| Formula | Symmetry | Theory | Remark | Result | experimental value |
|---|---|---|---|---|---|
| C8H10N4Se2 | C2/c, no. 15 | r2SCAN+rVV10 | - | volume 11 Å³ per atom | volume = 11.21 Å³/atom (293 K, diffraction) |
| Tl2CdBr8 | C2/m, no. 12 | r2SCAN+rVV10 | - | band centre from the valence band top (filled shells, Br 4p) -1.37 eV | - |
| Hf3Pt2Si3 | Cmcm, no. 63 | DFT-r2SCAN | - | states at Fermi level with spin-orbit coupling 0.36 per eV per atom; cohesive energy with spin-orbit coupling 6.33 eV/atom | - |
| TiTaN2 | P4/mmm, no. 123 | DFT-r2SCAN | - | shear modulus 176 GPa; Young's modulus 448 GPa; Poisson ratio 0.27; density 10.6 g/cm³; hydrostatic bulk modulus 328 GPa; universal anisotropy index 0.83 | - |
| HfTi2Mn9 | C2/m, no. 12 | DFT-r2SCAN | - | states at Fermi level with spin-orbit coupling 0.58 per eV per atom; cohesive energy with spin-orbit coupling 3.73 eV/atom | - |
| NbV3O10 | P-4m2, no. 115 | r2SCAN+rVV10 | - | mean electron mass 1.60 electron masses | - |
| AgAlTeS | I212121, no. 24 | DFT-HSE06 | - | calculated least direct gap 2.13 eV; calculated band gap with spin-orbit coupling 1.89 eV; calculated least direct gap with spin-orbit coupling 2.02 eV | - |
| Tl3Ca2CeSe6 | C2/m, no. 12 | r2SCAN+rVV10 | - | energy of formation -1.4 eV per atom | - |
| Li2NpSbTe4 | P2/m, no. 10 | r2SCAN+rVV10 | - | sizes of spin moments (with spin-orbit coupling, Np) 3.69 μB | - |
| Bi4Se2S | R-3m, no. 166 | r2SCAN+rVV10 | metallic, and in good metals electrons carry most of the heat | bulk over shear modulus 1.97; longitudinal sound speed 2.79 km/s; transverse sound speed 1.53 km/s; mean sound speed 1.71 km/s; Debye temperature 164 K; minimum lattice thermal conductivity 0.34 W/(m K) | - |
| CsNaAg2Cl4 | I222, no. 23 | r2SCAN+rVV10 | - | distance to the next valence band 1.45 eV | - |
| CsAg3S2 | C2/m, no. 12 | DFT-r2SCAN | - | field gradient Vzz (Cs) -6.31 ×10²¹ V/m²; field gradient's asymmetry (Cs) 0.09; quadrupole coupling size (Cs) 0.523 MHz; highest NQR line (Cs) 0.112 MHz | - |
| C2H16B9N | P21 | r2SCAN with spin–orbit coupling | - | valence spin splitting 0.00 meV; conduction spin splitting 0.00 meV | - |
| lithium iron(III) diphosphate (LiFeP2O7) | P21, no. 4 | r2SCAN+U | - | mean Bader basin volume (Li) 3.5 Å³; mean Bader basin volume (Fe) 7.5 Å³; mean Bader basin volume (P) 2.8 Å³; mean Bader basin volume (O) 15.9 Å³ | - |
| La2Ni4GaAl | P-3m1, no. 164 | DFT-r2SCAN | - | permittivity at 633 nm (ε1) -2.2; permittivity at 633 nm (ε2) 18 | - |
| magnesium tetraborate (MgB4O7) | Cmcm, no. 63 | DFT-r2SCAN | - | electron density of states mass 0.60 m_e; effective density of conduction states at 300 K 1.2e+19 per cm³; distance to the next conduction band 0.86 eV; hole mass 1.8 m_e; hole density of states mass 3.1 m_e; effective density of valence states at 300 K 1.3e+20 per cm³ | - |
| Sr2CaLaPt | P4/mmm, no. 123 | DFT-r2SCAN | - | plasma frequency 2.56 eV; rms Fermi velocity 3.98 ×10⁵ m/s; resistivity times mean free path 32.0 ×10⁻¹⁶ Ω m²; lowest plasma frequency 2.32 eV; highest plasma frequency 2.99 eV; resistivity times mean free path along best axis 23.1 ×10⁻¹⁶ Ω m² | - |
| V6RuPd | Pm-3 | DFT-r2SCAN | - | bulk modulus 227 GPa | - |
| MgCdSnO4 | Imma, no. 74 | DFT-r2SCAN | - | electron density of states mass 0.26 m_e; effective density of conduction states at 300 K 3.4e+18 per cm³; distance to the next conduction band 3.51 eV; hole mass 2.0 m_e; hole density of states mass 4.6 m_e; effective density of valence states at 300 K 2.4e+20 per cm³ | - |
| Pb2ZrTiO6 | R3m | r2SCAN shifted to the HSE06 gap | - | refractive index at 589 nm (across c) 2.51; refractive index at 589 nm (along c) 2.44 | PbZr0.5Ti0.5O3 (alloy, P4mm): refractive index = 2.54 (film, ellipsometry at 633 nm) |
| Na2ZnB6O11 | C2/c, no. 15 | DFT-r2SCAN | - | elastic constant (C11) 90.9 GPa; elastic constant (C12) 55.3 GPa; elastic constant (C13) 27.0 GPa; elastic constant (C22) 93.8 GPa; elastic constant (C23) 29.3 GPa; elastic constant (C33) 164 GPa | - |
| Rb2BaTa2O7 | I4/mmm, no. 139 | DFT-r2SCAN | - | nearest neighbours (Ta–O) 1.84 Å; nearest neighbours (Ba–O) 2.84 Å; nearest neighbours (Rb–O) 2.88 Å | - |
| TiNb2C2 | C2/c, no. 15 | DFT-r2SCAN | - | elastic constant (C46) 48.2 GPa | - |
| C3H9Cl2PPt | P21/c, no. 14 | r2SCAN+rVV10 | - | energy of formation -0.4 eV per atom | - |